Calculated properties

We ran PBE+D3(BJ) on Zr₂Sn₂S₃Se₅ (No. 1) and found that its calculated widest DOS gap near the Fermi level EF is 0.343 eV and its calculated energy of the lowest unoccupied state relative to the highest occupied state is 0.343 eV.

We ran HSE06@PBE on nitrogen at the selenium position (N_Se) in Na₂ZnSe₂ (No. 72) (12.5% N doping) (remark: doubtful) and found that its calculated widest DOS gap near the Fermi level EF is 1.612 eV. Measurements on undoped Na2ZnSe2 (Ibam) find a band gap of 2.9 eV (powder, diffuse reflectance).

When HgZn5S3Se3 (P3m1) is calculated with HSE, the calculated widest DOS gap near the Fermi level EF is 1.932 eV and the calculated energy of the lowest unoccupied state relative to the highest occupied state is 1.932 eV.

When a neutral S interstitial in Sb6SSe4Te4 (Cm) (30-atom cell) is calculated with r2SCAN+D3(BJ), the calculated widest DOS gap near the Fermi level EF is 0.381 eV and the calculated energy of the lowest unoccupied state relative to the highest occupied state is 0.381 eV.

When Li₅Cl₃Br₂ (No. 166) is calculated with HSE06@PBE, the calculated widest DOS gap near the Fermi level EF is 6.587 eV and the calculated energy of the lowest unoccupied state relative to the highest occupied state is 6.587 eV.

When a neutral gallium-site vacancy (V_Ga) in a sheet of InGaSe₂ (48 atoms per supercell) is calculated with PBE+D3(BJ) (remark: doubtful: the moment doesn't fit the electron count, so bands are partly filled on this k-mesh), the calculated widest DOS gap near the Fermi level EF is 1.161 eV and the calculated energy of the lowest unoccupied state relative to the highest occupied state is 0.000 eV.

We ran optB86b-vdW on AgCd₂CCl (No. 99) and found that its calculated widest DOS gap near the Fermi level EF is 0.946 eV and its calculated energy of the lowest unoccupied state relative to the highest occupied state is 0.946 eV.

We ran HSE on a neutral Pb interstitial in Pb2HfTiO6 (Pmm2) (30-atom cell) and found that its calculated widest DOS gap near the Fermi level EF is 1.398 eV and its calculated energy of the lowest unoccupied state relative to the highest occupied state is 0.480 eV.

When carbon at the nitrogen position (C_N) in B1 AlN (sublattice concentration 1/16) is calculated with HSE, the calculated widest DOS gap near the Fermi level EF is 5.048 eV, the calculated energy of the lowest unoccupied state relative to the highest occupied state is 0.000 eV, the total magnetic moment per cell is 1 μB and the largest single-site spin moment (m_max) is 0.202 μB. When undoped AlN (phase not stated) is measured, the band gap is 6.2 eV (298 K, second group's measurement, ±0.1 eV, optical absorption).

When a neutral Hg-on-Cd antisite (site 4 of 4) in Cd4HgS5 (Cm) (30-atom cell) is calculated with r2SCANh, the calculated widest DOS gap near the Fermi level EF is 1.369 eV and the calculated energy of the lowest unoccupied state relative to the highest occupied state is 1.369 eV.

We ran GGA-PBEsol on sulfur at the arsenic position (S_As) (next to 2 Ga and 2 In) in InGa₃PAs₃ (No. 6) (sublattice concentration 1/12) and found that its calculated widest DOS gap near the Fermi level EF is 0.305 eV and its calculated energy of the lowest unoccupied state relative to the highest occupied state is 0.000 eV.

When a neutral arsenic-site vacancy (V_As) in In₂Al₂P₃As (No. 1) (32-atom supercell, +0.5% in-plane biaxial strain, (001)-oriented in the ordered crystal's frame) is calculated with GGA-PBEsol, the calculated widest DOS gap near the Fermi level EF is 0.994 eV.